crystal & symmetry & system & experimental value & functional & volume [A^3/atom] \\
\hline
hexagonal BaVSe3 & P63/mmc & magnetic moments reversed on every other (0001) plane & BaVSe3 (P63/mmc): volume 24.87 Å³/atom (diffraction) & PBEsol & 23.7 \\
orthorhombic W2Mo3 & Fmmm & - & - & PBE & 16.0 \\
MgCd7O8 & R3m & - & - & SevenNet-l3i5+D3(BJ) (machine-learned potential) & 16.2 \\
cubic AgCu2Sn & F-43m & - & - & PBEsol & 15.5 \\
monoclinic Au7Zn & P2/m & - & - & PBEsol & 16.7 \\
orthorhombic GeTi3O8 & Immm & - & - & WC & 10.3 \\
Cu2InScO4 & P312 & - & - & PBEsol & 13.4 \\
orthorhombic InLi3Se2 & Cmme & at a pressure of 1.5 GPa & - & PBEsol & 23.2 \\
IrRu3 & Cmmm & at 4 GPa & - & r²SCAN & 14.2 \\
monoclinic MgZn4O5 & Cm & -1% (100) biaxial strain & - & rigid-ion Morse (force field) & 11.7 \\
CoGa2Te4 & P-42m & - & - & PET-OMat-S (machine-learned potential) & 30.7 \\
SnGe & P63mc & - & - & GFN1-xTB (tight binding) & 28.3 \\
rhombohedral Y4GaN5 & R-3m & - & - & AM05 & 13.3 \\
monoclinic Li4InVO6 & Cm & -1% (001) biaxial strain & - & PBE & 12.0 \\
tetragonal GeGaInTe4 & I-4m2 & - & - & MACE-MPA-0 (machine-learned potential) & 30.1 \\
tetragonal TiNbAl6 & P4/mmm & - & - & PBE & 16.0 \\
orthorhombic MgZn2O3 & Imm2 & - & - & SevenNet-l3i5 (machine-learned potential) & 12.3 \\
monoclinic Ga4PAsSb2 & Cm & - & - & MACE-MPA-0 (machine-learned potential) & 25.7 \\
rhombohedral KCu4As2 & R-3m & +3% (0001) biaxial strain & - & PET-OMAD-S (machine-learned potential) & 18.3 \\
zincblende SiGe & - & - & - & AM05 & 21.3 \\
orthorhombic tridymite (SiO2) & C2221 & -0.5% uniaxial strain along [100] & unstrained SiO2 (C2221): volume 15.08 Å³/atom (diffraction) & MACE-MPA-0 (machine-learned potential) & 15.7 \\
rhombohedral K3Cu3As2 & R-3m & +3% (0001) biaxial strain & - & PBE & 26.4 \\
orthorhombic PtNiGe & Amm2 & - & - & PBEsol & 13.6 \\
hexagonal LaIr3Si2 & P6/mmm & - & - & PBEsol & 16.5 \\
tetragonal ZnCdAl & P4mm & - & - & PBE & 19.1 \\
orthorhombic TiVW2N2 & C222 & - & - & PET-OMat-S (machine-learned potential) & 11.9 \\
triclinic CoAu4 & P-1 & - & - & PET-OMat-S (machine-learned potential) & 16.8 \\
hexagonal rubidium telluride & P63/mmc & at a pressure of 4.5 GPa & - & revPBE+D3(BJ) & 34.0 \\
α-manganese telluride & - & +1.6% (0001) biaxial strain & unstrained MnTe (P63/mmc): volume 25.20 Å³/atom (diffraction) & LDA & 18.6 \\
wurtzite GaAs & P63mc & - & GaAs (F-43m): volume 22.59 Å³/atom (diffraction) & RPBE & 25.2 \\
tetragonal KMgP & P4/nmm & - & - & r²SCAN & 24.9 \\
trigonal Na2Mn6AgO12 & P-3 & - & - & PBE+U & 10.7 \\